* NaCl-type strontium oxide, ε_[111] = -2.4%, uniaxial: rev-vdW-DF2 atomic volume 17.3 Å³/atom; vs expt.: unstrained SrO (Fm-3m): volume 17.19 Å³/atom (298 K, diffraction)
* Zr4Ta3TiGe4 [I-42m]: HSE06 hybrid DFT density of states within about 0.4 eV of the Fermi energy 0.393 states/eV per atom, G_Hill 82.56 GPa, E_VRH 210.8 GPa, elastic stiffness c11 348.6 GPa, elastic stiffness c12 30.77 GPa, elastic stiffness c13 82.60 GPa
* LaAg3In2 [Cmmm]: PET-MAD-S 1.6 (machine-learned potential) G_Hill 37.71 GPa, E_VRH 96.95 GPa, Voigt-Reuss-Hill Poisson ratio ν_VRH 0.285, vL (polycrystal) 3.820 km/s, polycrystalline transverse sound velocity 2.093 km/s, θD from elastic constants 247.0 K
* Pb3SSe2 [P-3m1]: DFT-LDA lowest zone-center optical phonon frequency (negative if imaginary) 43.94 cm⁻¹
* Ga2Se2Te [R-3m, No. 166], biaxial ε∥ = +0.5%, (0001) plane: r²SCAN+rVV10 strain perpendicular to the (0001) plane -0.449 %
* Ti3InN [Pm-3m], +2% biaxial strain in the (001) plane: r2SCAN meta-GGA E_strained − E_unstrained -0.255 meV/atom, average in-plane stress (σxx + σyy)/2 (tensile > 0) 1.234 GPa
* AuAlS2 [R-3m, No. 166]: r2SCAN meta-GGA (remark: without LO-TO splitting) ω_max(Γ) 469 cm⁻¹
* BaSr2MgTe4 [P2/m, No. 10]: MACE-MPA-0 (machine-learned potential) compression modulus 35 GPa
* K2SrI4 [C2/m, No. 12]: DFT (PBEsol) (remark: doubtful) mh* (harmonic average over directions) 1.498 m₀
* rutile tin dioxide, biaxial ε∥ = -0.75%, (100) plane: rigid-ion Morse (force field) (remark: without LO-TO splitting) ω_max(Γ) 864 cm⁻¹; vs expt.: unstrained SnO2 (rutile, P42/mnm): highest zone-centre phonon 782 cm⁻¹ (single crystal, B2g, Raman active)
* TaMo2N3 [R32, No. 155]: r2SCAN meta-GGA c-axis resistivity–mean free path product 6.787 10⁻¹⁶ Ω m²
* Ag2CuSbTe4 [I-42m, No. 121], ε_[100] = -1%, uniaxial: PET-OMAD-S (machine-learned potential) E_strained − E_unstrained 0.180 meV/atom, σ_uniaxial (tensile > 0) -0.179 GPa
* α-VIr, ε_[010] = +1.2%, uniaxial: HSE06 hybrid DFT density of states within about 0.2 eV of the Fermi energy 0.149 states/eV per atom, E_strained − E_unstrained 2.293 meV/atom, σ_uniaxial (tensile > 0) 4.517 GPa
* CdZn3Se2Te2 [R3m, No. 160], ε_[11-20] = +0.75%, uniaxial: PET-OMat-S (machine-learned potential) lowest zone-center optical phonon frequency (negative if imaginary) 27.72 cm⁻¹
* La2CrCoO6 [R-3]: PBEsol+SOC magnetization M 0.30 μ_B/atom
* fluorite-type nickel disilicide, (110) in-plane biaxial strain of -2.25%, no out-of-plane cell relaxation: GFN1-xTB (tight binding) lowest zone-center optical phonon frequency (negative if imaginary) 196.2 cm⁻¹
* InAl4P4As [R3m, No. 160], ε_[1-100] = -1%, uniaxial: r2SCAN meta-GGA lowest zone-center optical phonon frequency (negative if imaginary) 51.24 cm⁻¹, average high-frequency dielectric constant 7.861, orientationally averaged refractive index in the long-wavelength limit 2.804
* BaSr4Te5 [C2/m, No. 12]: MACE-MPA-0 (machine-learned potential) compression modulus 33 GPa
* WZr2S3Se3 [P3m1, No. 156]: LAK (remark: doubtful: it includes the strain energy of another functional's geometry) ΔEf -1.15 eV atom⁻¹
* Ti4BC3 [Cm, No. 8]: RPA@r²SCAN (remark: doubtful: the cell and its end members may not have kept one structure) ΔH_mix relative to TiB (Cmcm) and TiC (Cmcm) 340.4 meV/atom
* Nb6RhPt [Pm-3, No. 200]: HSE06 hybrid DFT density of states within about 0.4 eV of the Fermi energy 0.693 states/eV per atom
* gallium antimonide (GaSb): DFT (PBEsol) atomic volume 28.5 Å³/atom
* RuPd3Al4 [Im-3m, No. 229]: r2SCAN meta-GGA compression modulus 187 GPa
* Ti2PtPdGa2 [P-6m2, No. 187], at p = 12 GPa: DFT (PBEsol) unit-cell parameter a 4.305 Å, c-axis lattice parameter 5.210 Å, density ρ 10.66 g/cm^3, mean nearest-neighbour distance 2.524 Å, shortest Ti–neighbor distance in the first coordination shell 2.600 Å, longest Ti bond length in the first coordination shell 2.807 Å